DFT results

DFT-PBEsol gives Mg3As2O8 (Cmce) (remark: doubtful) a hole effective mass (harmonic mean over directions) of 3.144 m0. PET-OMAD-S (machine-learned potential) predicts that BeZn5S5Se (P3m1) (remark: without LO-TO splitting) has a highest phonon wavenumber at q = 0 (without LO–TO splitting) of 583 cm-1. PET-OMAD-S (machine-learned potential) predicts that CsIn3 (I-4m2) (under uniaxial strain of -1% in the [001] direction) has a strain energy per atom of 0.447 meV atom⁻¹ and a uniaxial stress (tension positive) of -0.410 GPa. PET-OMat-S (machine-learned potential) gives PuZn2 (Fd-3m) an E_form of -0.23 eV/atom. DFT-HSE06 gives an isolated sheet of SnSeTe (biaxial strain ε∥ = +3%) a calculated smallest valence-to-conduction band gap at the same k-point of 0.946 eV. DFT-PBEsol gives Cs2PtI6 (cesium platinum iodide) (Fm-3m) (+0.75% isotropic strain within the (111) plane) an average electron effective mass of 0.33 m0. rev-vdW-DF2 gives CdI2-type hafnium diselenide (under uniaxial strain of -1.5% in the [0001] direction) a calculated energy band gap of 0.27 eV. When unstrained HfSe2 (P-3m1) is measured, the band gap is 1.13 eV. LAK gives Fe4SnC2Se (P-6m2) (lattice fixed to that of V4SnC2Se) a total magnetic moment per atom of 1.11 μB/atom. r2SCAN+D3(BJ) predicts that ReF6 (rhenium hexafluoride) (R-3) (remark: doubtful) has a cell parameter a of 5.017 angstrom. DFT-r2SCAN gives CaZrSeO6 (P312) an average electron effective mass of 0.57 m0. DFT-r2SCAN gives LuZrN2 (P4/mmm) a cell volume per atom of 12.6 Å³/atom. GFN1-xTB (tight binding) gives Pd7Pb (Fm-3m) (under 8 GPa) a cell volume per atom of 15.6 Å³/atom. rev-vdW-DF2 predicts that ZrTaSiGe (Pmmm) has a DOS near EF (about ±0.2 eV) of 0.494 states/eV per atom and an average band velocity magnitude at EF of 5.962 10⁵ m/s. DFT-r2SCAN predicts that cotunnite-type cadmium fluoride (+1% isotropic strain within the (010) plane) has a calculated smallest valence-to-conduction band gap at the same k-point of 3.673 eV. As measured, unstrained CdF2 (Fm-3m) has a smallest direct gap of 8.7 eV. DFT-PBEsol gives Sr2CuSb (Fm-3m) (remark: doubtful: the gap is so narrow that the bands may be inverted) a hole effective mass (harmonic mean over directions) of 0.126 m0. DFT-HSE06 predicts that La4CoBiSb (Amm2) (+3% [100] uniaxial strain, lateral dimensions fixed) has a calculated energy band gap of 0.00 eV.